DFT results

1. Mn₂NiZn (#123), -1% uniaxial strain along [100]: PET-OMat-S (machine-learned potential) total energy per atom referenced to zero strain 0.177 meV/atom, stress along the uniaxial loading direction (positive for tension) -0.459 GPa
2. α-cristobalite silica (#92), +1.5% biaxial strain in the (001) plane: PBE theoretical E_g 6.06 eV [lab value: unstrained SiO2 (phase not stated): band gap 9.0 eV (300 K)]
3. GaTe (gallium telluride), free-standing 2D crystal: rev-vdW-DF2 IP 5.38 eV
4. Ta₃VSe₈, free-standing 2D crystal: PBEsol electron work function 4.78 eV
5. FePO₄ (iron phosphate) (#63), -1% biaxial strain in the (001) plane: PBE lattice constant a 5.254 Å, cell parameter along the b axis 7.842 Å, cell parameter along the c axis 6.505 Å, mass density 3.738 g/cm³, average nearest-neighbor distance 1.608 Å, distance from oxygen to the closest atom in its first coordination shell 1.533 Å [lab value: FePO4 (Cmcm): a = 5.231, b = 7.774, c = 6.333 Å (neutron powder diffraction, on the paper's own axes); FePO4 (ε, Cmcm): density 3.86 g/cm³ (average of three determinations, metastable high-pressure phase, crystal structure)]
6. CaZn₂Si₂ (#129): PBE volume 18.6 Å³/atom
7. RuNiAl₄ (#166), +3% biaxial strain in the (10-10) plane: PBEsol cell parameter along the c axis 20.70 Å, mass density 4.587 g/cm³, average nearest-neighbor distance 2.464 Å, distance from ruthenium to the closest atom in its first coordination shell 2.487 Å, maximum first-shell Ru–neighbour separation r_max 2.596 Å, relative change in the (101̄0) interplanar spacing -3.094 %
8. 4H-cadmium iodide: HSE06 theoretical smallest direct gap 3.295 eV [lab value: smallest direct gap 3.8 eV (at an unstated temperature, by optical reflectivity, on a single crystal)]
9. NiNb₂S₅ (#63), -0.75% biaxial strain in the (010) plane: PBE+D3(BJ) D(E) averaged from about 0.4 eV below to about 0.4 eV above E_F 0.287 states/eV per atom, total energy per atom referenced to zero strain 1.162 meV/atom, average in-plane stress (tensile positive) -1.157 GPa
10. CdZn₅S₆ (#156), -1.5% biaxial strain in the (0001) plane: PBEsol total energy per atom referenced to zero strain 4.319 meV/atom, average in-plane stress (tensile positive) -2.198 GPa
11. B-type lanthanum oxide: MACE-MPA-0 (machine-learned potential) volume 16.8 Å³/atom [lab value: La2O3 (Ia-3): volume 18.62 Å³/atom (diffraction)]
12. ordered AlP₀.₅As₀.₅ (#31): PBEsol (remark: doubtful) electron effective mass 0.31 mₑ
13. PbZn₄Se₅ (#139): rev-vdW-DF2 D(E) averaged from about 0.2 eV below to about 0.2 eV above E_F 0.200 states/eV per atom
14. TiNiSi (#216): rev-vdW-DF2 (remark: without LO-TO splitting) highest Γ-point phonon frequency 337 1/cm
15. In₂NSb (#160), +0.75% uniaxial strain along [11-20]: r2SCAN lattice constant a 3.949 Å, cell parameter along the c axis 21.38 Å, mass density 6.272 g/cm³, average nearest-neighbor distance 2.349 Å, distance from antimony to the closest atom in its first coordination shell 2.760 Å, maximum first-shell Sb–neighbour separation r_max 2.925 Å
16. Ti₂VCN₂ (#164), +1.6% uniaxial strain along [0001]: PW91 (remark: doubtful) D(E) averaged from about 0.2 eV below to about 0.2 eV above E_F 0.493 states/eV per atom
17. PbCuPF (#123): PBEsol volume 18.4 Å³/atom
18. WTi₃C₄ (#166), +2% biaxial strain in the (0001) plane, other dimensions held: PBEsol theoretical E_g 0.00 eV
19. Ti₃Bi (#194), -1% biaxial strain in the (0001) plane: PBE lattice constant a 5.941 Å, cell parameter along the c axis 4.872 Å, mass density 7.863 g/cm³, average nearest-neighbor distance 2.864 Å, distance from titanium to the closest atom in its first coordination shell 2.828 Å, maximum first-shell Ti–neighbour separation r_max 3.114 Å
20. Ba2BiNbO6 (Pmm2): SevenNet-0 (machine-learned potential) (remark: without LO-TO splitting) highest Γ-point phonon frequency 728 1/cm
21. ordered W₀.₂₅Mo₀.₇₅ (#65), -3% uniaxial strain along [010]: PBEsol D(E) averaged from about 0.2 eV below to about 0.2 eV above E_F 0.609 states/eV per atom, stress along the uniaxial loading direction (positive for tension) -9.719 GPa
22. HfSnO₄ (#65), -2.4% uniaxial strain along [100]: PBEsol total energy per atom referenced to zero strain 8.188 meV/atom, stress along the uniaxial loading direction (positive for tension) -8.643 GPa
23. 1T-platinum disulfide, on the lattice of PtSe2: r2SCAN theoretical E_g 0.32 eV [lab value: unstrained PtS2 (P-3m1): band gap 0.95 eV]
24. Co₆Ag (#164): PBE D(E) averaged from about 0.4 eV below to about 0.4 eV above E_F 0.879 states/eV per atom, spin polarization ratio near the Fermi energy -54.15 %, largest local spin magnetic moment μ_spin 1.734 μB
25. MnCoPtNi (#47), +4.5% biaxial strain in the (001) plane: vdW-DF2 D(E) averaged from about 0.2 eV below to about 0.2 eV above E_F 1.125 states/eV per atom, Fermi velocity averaged over the Fermi surface 2.850 10⁵ m/s, spin polarization ratio near the Fermi energy -61.93 %, largest local spin magnetic moment μ_spin 3.758 μB, total energy per atom referenced to zero strain 20.88 meV/atom, average in-plane stress (tensile positive) 4.644 GPa
26. CdTiPAs (#160): LDA min. optical phonon freq. at Γ (imag. as negative) 49.12 1/cm
27. rutile SnO2 (P42/mnm): GW (G₀W₀@PBE) theoretical E_g 2.73 eV [lab value: band gap 3.5 eV (rutile)]
28. CoCuAl2 (P4/mmm): EAM (force field) min. optical phonon freq. at Γ (imag. as negative) -53.94 1/cm
29. NaNbO3 (R3m): PBE heat of formation -2.52 eV atom⁻¹ [lab value: NaNbO3 (Pbcm): formation enthalpy -1315.9 kJ/mol (298 K)]
30. ZnCuIn4O8 (F-43m): r2SCAN+D3(BJ) net magnetization 0.07 μB/atom
31. TiTaNbC₃ (#107): SevenNet-l3i5 (machine-learned potential) B_0 288 GPa
32. ordered PbZr₀.₅Ti₀.₅O₃ (#99): B3LYP theoretical E_g 4.01 eV